[DFT-PBEsol] orthorhombic ordered Na0.5Li0.5BF4 in Amm2, (010) biaxial strain, ε = -1% (remark: doubtful): hole mass (harmonic mean over directions) = 6.088 m_e
[DFT-PBEsol] W2MoS3Se3, sheet, -1.2% uniaxial strain in its plane, at right angles to a shortest lattice vector (remark: doubtful): ionization energy = 5.32 eV
[MACE-MPA-0 (machine-learned potential)] trigonal NbSiC2 in P3m1: bulk modulus = 136 GPa
[DFT (r2SCAN)] tetragonal NiCuAl2 in P4/mmm, +2% uniaxial strain parallel to [001]: volume = 12.3 Å³ per atom
[DFT-PBE] tetragonal VAu4 in I4/m (remark: not the ground state): density of states within about 0.2 eV of the Fermi level = 0.893 states/eV per atom, spin polarisation near the Fermi level = 65.78 %, largest spin moment on one atom = 1.878 μB, Drude plasma energy (mean over directions) = 3.584 eV, Drude plasma energy (in the basal plane) = 3.550 eV, Drude plasma energy (along c) = 3.651 eV; vs experiment: ordered moment 1 μB (for V, pulsed-field magnetization)
[DFT-PBEsol] CdNi2Cl6, free-standing 2D crystal, cell parameters taken from MnNi2Cl6: electron affinity = 5.38 eV
[PET-OMat-S (machine-learned potential)] LaFeO3 in Pnma, +1.5% biaxial strain in the (010) plane: energy relative to the unstrained cell = 4.446 meV/atom, mean in-plane stress, positive in tension = 3.708 GPa
[PET-OMat-S (machine-learned potential)] trigonal WSnC2 in P3m1: formation energy = 0.84 eV per atom
[EAM (force field)] tetragonal Fe6PtNi in P4/mmm, (001) biaxial strain, ε = +1% (remark: doubtful: it relaxed to a cell whose proportions differ from the given one's by over 8%): volume = 11.6 Å³ per atom
[HSE06@PBE] orthorhombic GeZnO2 in Cmmm: theoretical band gap = 1.44 eV
[DFT-PBE] rhombohedral RuCo3Si8 in R-3m, +1.2% uniaxial strain parallel to [1-100]: volume = 13.4 Å³ per atom
[DFT-PBE] Hf2NbSiO8 in P-4m2, at 1.5 GPa: volume = 10.7 Å³ per atom
[DFT-PBE] Ge3Si3N8 in R-3m: electron effective mass = 0.33 electron masses
[MACE-MPA-0 (machine-learned potential)] Cr3S4-type tricobalt tetraselenide: volume = 16.4 Å³ per atom; vs experiment: volume 16.29 Å³/atom (diffraction)
[DFT-PBE] rock salt lanthanum arsenide, (110) biaxial strain, ε = -0.5%: energy relative to the unstrained cell = 0.683 meV/atom, mean in-plane stress, positive in tension = -0.648 GPa
[DFT (LDA)] trigonal Zr2InSe3 in P-3m1 (remark: doubtful: it relaxed to a cell whose proportions differ from the given one's by over 8%): density of states within about 0.2 eV of the Fermi level = 0.428 states/eV per atom